First-principles data

| Formula | Space group | System | observed | Method | Remark | Result |
|---|---|---|---|---|---|---|
| Ir5Nb4 | No. 139 | - | - | DFT-PBEsol | - | heat of formation -0.49 eV atom⁻¹ |
| BiAg2Pd5 | No. 12 | - | - | DFT (r2SCAN) | - | density of states within about 0.4 eV of the Fermi energy 0.389 states/eV per atom |
| Au4Ni3 | No. 139 | neutral hydrogen in an interstitial position (H_i), 35-atom cell | - | r2SCAN+rVV10 | - | density of states within about 0.4 eV of the Fermi energy 0.760 states/eV per atom; near-EF spin polarization -49.79 %; net magnetic moment of the simulation cell (spin only) 8.24 μ_B; largest on-site spin moment 0.763 μ_B |
| PdPtFe2 | No. 123 | (110) face, 3.8 Å film | - | DFT-PBEsol | - | specific surface energy 2.30 J/m² |
| SrLa2SnO6 | P21/c | - | - | r2SCAN+rVV10 | - | computed maximum gap around the Fermi energy 2.403 eV; computed ε(lowest unoccupied) − ε(highest occupied) 2.403 eV |
| Al5Mn2Sc | No. 139 | neutral vacancy on the scandium sublattice (V_Sc), 32-atom cell | - | DFT (r2SCAN) | - | density of states within about 0.4 eV of the Fermi energy 0.441 states/eV per atom; near-EF spin polarization -21.16 %; net magnetic moment of the simulation cell (spin only) 24.53 μ_B; largest on-site spin moment 3.324 μ_B |
| Al2CuLiSe4 | No. 121 | neutral vacancy on the lithium sublattice (V_Li), 32-atom cell, from the pure elements | - | PET-OMat-S (machine-learned potential) | - | E_form 2.13 eV |
| Zr2HfSc | No. 62 | (001) face, 19.2 Å film | - | DFT (r2SCAN) | - | specific surface energy 1.83 J/m² |
| ordered Cs0.5Rb1.5PdH2 | No. 38 | - | - | DFT (r2SCAN) | - | hole conductivity effective mass (directional harmonic mean) 2.284 mₑ; arithmetic mean of the Voigt and Reuss shear moduli 7.22 GPa; polycrystalline Young's modulus (Hill) 18.77 GPa; ΔE_mix vs. I4/mmm Cs2PdH2 and I4/mmm Rb2PdH2 5.515 meV/atom; isotropic Poisson ratio (VRH) 0.300; longitudinal wave velocity of the polycrystalline aggregate 2.487 km/s |
| Ru4Ca3Ge4 | No. 217 | silicon-for-germanium substitution (Si_Ge), 1 in 12 | - | BEEF-vdW | doubtful: it includes the strain energy of another functional's geometry | substitution energy E_sub -0.42 eV |
| VWS2Se2 | No. 156 | neutral sulfur antisite on the tungsten site (S_W) (next to 6 Se), 36-atom cell | - | PBEsol+DMFT | - | maximum dynamically screened moment of a d shell in the paramagnetic state 0.534 μ_B; maximum equal-time d-shell moment 1.849 μ_B |
| Al6PtY2Ge4 | No. 166 | silicon-for-germanium substitution (Si_Ge) (7-fold site), 1 in 16 | - | DFT-PBEsol | - | substitution energy E_sub 0.21 eV |
| TiSn2O4 | No. 135 | - | band gap = 1.5 eV (powder, surface photovoltage spectroscopy) | DD-RSH-CAM | - | computed maximum gap around the Fermi energy 2.373 eV; computed ε(lowest unoccupied) − ε(highest occupied) 2.373 eV |
| RhCu4Al5 | P4/m | - | - | DFT (r2SCAN) | - | mean atomic volume 13.0 Å3/atom |
| GaIn5Se3S3 | No. 8 | free-standing 2D crystal, 2 layers | - | HSE06+D3 | - | cleavage energy Ecl 0.19 J/m² |
| RhPdCu6 | P4/mmm | - | - | OFR2 | - | density of states within about 0.4 eV of the Fermi energy 0.698 states/eV per atom |